{"formula": "ordered RbCl0.5Br0.5", "sg": "P4/mmm, tetragonal", "case": "+3% (001) biaxial strain", "xc": "PBE", "wavenumber of the lowest-lying optical phonon at the Brillouin zone centre (negative if imaginary) [cm⁻¹]": 28.50, "average high-frequency dielectric constant": 2.635, "long-wavelength refractive index n∞ averaged over polarisation directions": 1.623, "Δn (ne − no)": -0.009}
{"formula": "HfSSe", "sg": "P2/m", "case": "+1.5% biaxial strain in the (100) plane", "xc": "r2SCAN", "calculated band gap [eV]": 0.8}
{"formula": "molybdenum disulfide (MoS2)", "case": "2D form, uniaxially strained in-plane by +0.5%, normal to a shortest lattice vector", "xc": "PBE", "wavenumber of the lowest-lying optical phonon at the Brillouin zone centre (negative if imaginary) [cm⁻¹]": 275.5}
{"formula": "MoW2Si6", "sg": "C2/m, monoclinic", "case": "-0.75% axial strain in the [100] direction", "xc": "PBEsol", "d_max from Si to its first coordination shell [Å]": 2.626, "average Poisson strain [%]": 0.133}
{"formula": "1T-platinum ditelluride", "xc": "WC", "density of states N(E) averaged over approximately EF ± 0.2 eV [states/eV per atom]": 0.419, "⟨vF⟩ [10⁵ m/s]": 5.814}
{"formula": "molybdenum ditelluride (MoTe2)", "case": "2D form, +2.4% uniaxial strain along the shortest lattice vector", "xc": "PBE", "ionization potential (IP) [eV]": 4.8}
{"formula": "Mn2AlB2 MAB phase", "sg": "Cmmm", "case": "+2.4% uniaxial strain along [100]", "xc": "CHGNet 0.3.0 (machine-learned potential)", "volume [Å³ per atom]": 9, "measured": "unstrained Mn2AlB2 (Cmmm): volume 9.35 Å³/atom (diffraction)"}
{"formula": "γ-TiCu", "sg": "P4/nmm", "xc": "WC", "remark": "doubtful: it includes the strain energy of another functional's geometry", "ΔHf [eV per atom]": -0.2, "measured": "formation enthalpy -22.25 kJ/mol (calorimetry)"}
{"formula": "B6N5As", "sg": "R32, rhombohedral", "xc": "rVV10", "ρ [g/cc]": 2.669, "mean NN distance [Å]": 1.518, "a [Å]": 4.632, "c lattice constant [Å]": 21.08, "As-site bond length averaged over the 3 nearest neighbours [Å]": 1.820}
{"formula": "TaTiGaO6", "sg": "P4_2nm, tetragonal", "case": "at 2.5 gigapascals", "xc": "MACE-MPA-0 (machine-learned potential)", "volume [Å³ per atom]": 11}
{"formula": "Mo5WN6", "sg": "C2/m, monoclinic", "case": "uniaxially strained by +3% along [001], zero transverse strain", "xc": "PBEsol", "density of states N(E) averaged over approximately EF ± 0.4 eV [states/eV per atom]": 0.499, "strain energy [meV/atom]": 21.37, "uniaxial stress (tension positive) [GPa]": 22.89}
{"formula": "SnBaS3", "sg": "Imma, orthorhombic", "xc": "PBE", "volume [Å³ per atom]": 26}